Calculated properties

[DFT (PBEsol)] AlGaN2 [P3m1], 2 + 2 superlattice: average high-frequency dielectric constant = 5.135, directionally averaged long-wavelength refractive index = 2.266, extraordinary minus ordinary refractive index = 0.038; vs experiment: Al0.5Ga0.5N (alloy, P63mc): electronic permittivity 4.4 (film, in the basal plane, infrared ellipsometry)
[DFT-LDA] ScSbSe2Te, atomically thin sheet, bilayer, parallel stacking, Te over Sb (remark: doubtful): work function = 3.89 eV
[DFT-LDA] Al2GeI2, sheet: DOS near EF (about ±0.2 eV) = 0.221 states/eV per atom
[PBE+D3(BJ)] ZrSnS2SeTe [P3m1], 2 + 2 superlattice: crystal density = 5.329 g cm⁻³, ⟨dNN⟩ = 2.658 Å, cell parameter a = 3.761 Å, cell length c = 24.45 Å, average distance from Sn to its 6 nearest neighbors = 2.713 Å, average distance from Zr to its 6 nearest neighbors = 2.682 Å
[DFT (PBEsol)] HfZrCN [C2/m], 1 + 1 superlattice: crystal density = 10.19 g cm⁻³, ⟨dNN⟩ = 2.280 Å, cell parameter a = 10.75 Å, b-axis lattice constant = 3.241 Å, cell length c = 5.618 Å, conventional unit cell angle β = 100.0 deg
[DFT (PBEsol)] Y2AgRbF8 [P2/m], 1/1 SL: formation energy = -3.37 eV atom⁻¹
[PET-OMat-S (machine-learned potential)] W2VCrN4 [P2/m], 1 + 1 superlattice: bulk modulus K = 333 GPa
[rev-vdW-DF2] WS2, sheet, two layers, parallel, S over W (remark: doubtful): ionization potential (IP) = 5.57 eV
[DFT (PBE)] PdIrCo2Si4 [Pm], 2 + 2 superlattice: calculated bandgap = 0.00 eV
[DFT (PBEsol)] Cs2PtC2 [P-3m1] (remark: doubtful): reciprocal of the direction-averaged inverse hole effective mass = 0.358 mₑ
[HSE06@PBE] GaS, sheet, two layers, turned 180°, S over Ga: electron affinity (EA) = 3.63 eV
[DFT (PBEsol)] LaBaSi4 [P6/mmm]: formation energy = -0.54 eV atom⁻¹